First-principles data

Task: estimate the HSE result for H$_{6}$K$_{2}$Ti (P-62m, #189).
Answer: computed least direct gap 4.34 eV

Task: estimate the r²SCAN result for Li$_{2}$O$_{3}$Pt (C2/m, #12).
Answer: computed least direct gap 2.43 eV
When Li2O3Pt (C2/m) is measured, the band gap is 2.3 eV (UV-visible reflectance).